Simulation summary

ordered Sn0.5Ge0.25Si0.25O2 in Cmmm, +3% biaxial strain parallel to (001) by rigid-ion Morse (force field) => atomic volume 11 Å³ per atom
Al2AsSb in R3m, -0.75% biaxial strain in the (0001) plane by r2SCAN => E_strain 1.367 meV per atom, avg. in-plane stress (+ = tension) -1.082 GPa
YSc2InN4 in I-4m2 by MACE-MPA-0 (machine-learned potential) => second-order elastic constant C44 131.3 GPa, isotropic Poisson ratio (VRH) 0.223, polycrystalline longitudinal elastic wave velocity vl 7.793 km s⁻¹, speed of sound (shear waves, polycrystal) 4.653 km s⁻¹, Debye temperature (elastic) 657.0 K
HfSeTe in P-6m2 by r2SCAN => mean density of states in a window of roughly ±0.2 eV centred on EF 0.236 states/eV per atom
La2LuAl3O9 (lanthanum lutetium aluminum oxide) in Cmmm by PBE => formation energy per atom -3.2 eV/atom
Ba2SrSi6 (barium strontium silicide) in P-3m1, -0.75% biaxial strain parallel to (10-10) by PET-OMAD-S (machine-learned potential) => atomic volume 24 Å³ per atom
intermetallic PtAgCuAl in Pmmm by PBEsol => longest center-to-vertex distance in the Cu coordination polyhedron 2.809 Å
tungsten digermanide (WGe2) in I4/mmm, in the WSi2 lattice by PBE => mean nearest-neighbour (NN) spacing 2.604 Å, mean Ge-site bond distance (CN = 10) 2.633 Å
TaSbO5 in Pmma, P = 8 GPa by PBEsol => ρ_calc 6.852 g cm⁻³, mean nearest-neighbour (NN) spacing 1.912 Å, mean Sb-site bond distance (CN = 6) 1.958 Å
intermetallic CoAg2Cu5 in P3m1, under uniaxial strain of -2.25% in the [1-100] direction by PBE => mean density of states in a window of roughly ±0.2 eV centred on EF 0.490 states/eV per atom, spin polarization around the Fermi energy -35.95 %, maximum site-projected spin moment 1.725 Bohr magnetons, E_strain 2.988 meV per atom, σ_uniaxial (tensile > 0) -2.955 GPa
intermetallic ReCoCuPb in F-43m by PBE => calculated band gap 0.0 eV
face-centered cubic ruthenium metal by PBEsol => atomic volume 13 Å³ per atom [experimental value: Ru (P63/mmc): volume 13.57 Å³/atom (diffraction)]
LaRhSi3 (lanthanum rhodium silicide) in I4mm, [100], [001] shear strain component = +2.4% by r2SCAN => lowest optical phonon frequency at Γ (imaginary shown as negative) 127.5 cm^-1
intermetallic Au3In4Sn2 in P-3m1, P-3m1 atomic arrangement with 67% mixed pairs by PBE (remark: doubtful: it includes the strain energy of another functional's geometry) => relative energy E_rel (reference: P3m1 ordering) -0.084 meV per atom
half-Heusler yttrium palladium bismuthide in F-43m, under uniaxial strain of +1% in the [110] direction by PET-MAD-S 1.6 (machine-learned potential) (remark: without LO-TO splitting) => ω_max(Γ) 157 cm^-1
Ti2SiO6 in C2, -3% uniaxial strain along [001], other dimensions held by r2SCAN => calculated direct gap Eg,dir 4.215 eV